Computed values

cubic perovskite lead metastannate (Pm-3m, cubic), started as Pmmm / GGA-PBE / computed minimum direct band gap: 2.053 eV [experimental value: PbSnO3 (Fd-3m): band gap = 2.8 eV (powder, UV-vis diffuse reflectance)]
ordered GaSe0.75S0.25 (Cm, monoclinic) / PBEsol+D3 (remark: doubtful: it includes the strain energy of another functional's geometry) / formation enthalpy: -0.6 eV per atom
fluorite-type cobalt disilicide (Fm-3m, cubic) / GGA-PBEsol / elastic tensor component C44: 93.05 GPa [experimental value: C44 = 84 GPa (single crystal, 298 K, ultrasonic)]
α-quartz silicon(IV) oxide (P3121, trigonal), +2% biaxial strain in the (0001) plane / non-SCC DFTB (tight binding) / atomic volume: 13 A^3/atom [experimental value: unstrained SiO2 (P3221): volume = 12.56 Å³/atom (diffraction)]
BaSrZr2S6 (P-6m2, hexagonal) / GGA-PBE (remark: without LO-TO splitting) / ω_max(Γ): 365 1/cm
Hf3SiO8 (P-4m2, tetragonal) / GGA-PBEsol (remark: without LO-TO splitting) / ω_max(Γ): 749 1/cm
ordered PbS0.5Se0.5, 2D slab / GGA-PBEsol (remark: doubtful) / ionization potential: 4.3 eV
CoAg (Pmmn) / MACE-MPA-0 (machine-learned potential) / relative energy vs. P-6m2 ordering: -37.94 meV per atom